Within LDA, RbOH in Cmcm is found to have an atomic volume of 14.6 Å³/atom.
ZrO2 in P42/nmc (+1% biaxial strain in the (001) plane) was studied in vdW-DF-cx, where its atomic volume equals 11.4 Å³/atom. Experimentally, unstrained ZrO2 (P42/nmc) has a volume of 11.16 Å³/atom (diffraction).
Within PBEsol, YGdSi4 in I-4m2 is found to have an atomic volume of 18.8 Å³/atom.
Within LDA, ordered Hf0.5Zr0.5O2 in Pmmn is found to have an atomic volume of 10.7 Å³/atom.
ordered Ta0.5Nb0.5P in R-3m was studied in PBE, where its atomic volume equals 16.3 Å³/atom.
GdTh in Pm-3m was studied in SevenNet-0 (machine-learned potential) (remark: not the ground state), where its atomic volume equals 31.9 Å³/atom.
Within PBEsol, MnKAs in P4/nmm is found to have an atomic volume of 23.3 Å³/atom.
MoNaO3 in Pm-3m was studied in LDA, where its atomic volume equals 11.3 Å³/atom.
Within revPBE, GaScO3 in Pm-3m is found to have an atomic volume of 13.8 Å³/atom.
BiSbS3 in R3m was studied in r2SCAN+rVV10, where its atomic volume equals 25.2 Å³/atom.
Cd3S2Te in P-3m1 was studied in PET-MAD-S 1.6 (machine-learned potential), where its atomic volume equals 22.6 Å³/atom.
SnTiBa2O6 in Pmm2 was studied in rigid-ion Morse (force field) (remark: doubtful), where its atomic volume equals 13.4 Å³/atom.